DFT results

compound	space group	case	method	remark	result	expt.
MgZn5	R32	-	optPBE-vdW	-	D(E) averaged from about 0.2 eV below to about 0.2 eV above E_F 0.271 states/eV per atom	-
IrMoTaTi	F4̄3m	-	HSE06	-	calculated band gap 0.00 eV	-
Mo₃GeSi₂	P4/mmm	-	HSE06	doubtful: it includes the strain energy of another functional's geometry	E_form 0.06 eV per atom	-
ZnSiN₂ (zinc silicon nitride)	R3̄m	uniaxial [0001] strain of +0.8%	PBEsol	doubtful	phonon thermal conductivity along the c-axis at 300 K 4.704 W/(m K)	-
SnAlSc	I4/mmm	-	r2SCAN	-	E_form -0.49 eV per atom	-
Al₂CuRh	P4/mmm	-	HSE03	without LO-TO splitting	highest Γ-point phonon frequency 325 cm-1	-
Ga₂InSbN₄	R3m	-	HSE06	-	E_form 0.17 eV per atom	-
PbBaSe₂	R3̄m	-	PET-MAD-S 1.6 (machine-learned potential)	without LO-TO splitting	highest Γ-point phonon frequency 142 cm-1	-
InNaCs₂H₆	Fm3̄m	-	GW (G0W0@HSE06)	-	calculated minimum direct band gap 3.851 eV	-
Ga₆InP₇	Imm2	-	MACE-MPA-0 (machine-learned potential)	-	incompressibility 78 GPa	-
ZnIr2Ga	Fm-3m	-	r2SCAN	-	ρ_calc 15.85 g cm⁻³; mean nearest-neighbour distance 2.605 Å; length of lattice vector a 6.016 Å; average Ir-site bond length (8 nearest neighbors) 2.605 Å	-
ZnCuScMg	F4̄3m	-	PBEsol	-	D(E) averaged from about 0.2 eV below to about 0.2 eV above E_F 0.534 states/eV per atom; average Fermi velocity 5.327 10⁵ m/s; Voigt–Reuss–Hill shear modulus 45.38 GPa; Young's modulus (Voigt–Reuss–Hill average) 114.8 GPa; second-order elastic constant C11 114.2 GPa; second-order elastic constant C12 65.00 GPa	-
MoTiSi₂	Pmm2	-	LDA	-	D(E) averaged from about 0.2 eV below to about 0.2 eV above E_F 0.461 states/eV per atom; average Fermi velocity 5.185 10⁵ m/s	-
Mo₃NbTa	I4mm	-	PBEsol	-	D(E) averaged from about 0.2 eV below to about 0.2 eV above E_F 0.536 states/eV per atom; Voigt–Reuss–Hill shear modulus 101.1 GPa; Young's modulus (Voigt–Reuss–Hill average) 266.8 GPa; second-order elastic constant C11 441.0 GPa; second-order elastic constant C12 148.3 GPa; second-order elastic constant C13 154.2 GPa	-
Tl₂SrBa₂AsP₃	Cm	-	SevenNet-0 (machine-learned potential)	-	incompressibility 33 GPa	-
L12 TiCo3	Pm-3m	+0.75% biaxial strain in the (001) plane	AM05+SOC	-	net spin moment 0.67 μB/atom	-
WTi	I4/mmm	-	PET-OMAD-S (machine-learned potential)	-	atomic volume 15.8 Å3/atom	-
Al₂Co	Cmcm	-	r2SCAN+SOC	-	D(E) averaged from about 0.2 eV below to about 0.2 eV above E_F 0.402 states/eV per atom	-
Ga₂ZnSe₂	R3̄m	-	LDA	doubtful: the gap is so narrow that the bands may be inverted	electron effective mass 0.21 m_e	-
TlCu₂BSe₄	I4̄	-	HSE06	doubtful: it includes the strain energy of another functional's geometry	mixing enthalpy with respect to I4̄2d CuBSe₂ and I4̄2d CuTlSe₂ 24.61 meV per atom	-
α-germanium(IV) nitride	-	-	GAM	-	relative permittivity ε_r (electronic contribution, averaged over directions) 4.862; static refractive index n(0) averaged over directions 2.205; Δn (n_e − n_o) -0.009	Ge3N4 (Fd-3m): refractive index = 2.4 (Brillouin scattering combined with laser ultrasonics)
HgTlInSnBr4	Cm	-	r2SCAN	-	hole eff. mass (directional harmonic avg.) 0.581 m_e	-
Li₄RbCsBr₆	C2/m	keeping the CsRbLi₄Cl₆ lattice	PBEsol	without LO-TO splitting	highest Γ-point phonon frequency 410 cm-1	-
ScLaSe₂	P4/mmm	-	LDA	-	atomic volume 23.6 Å3/atom	-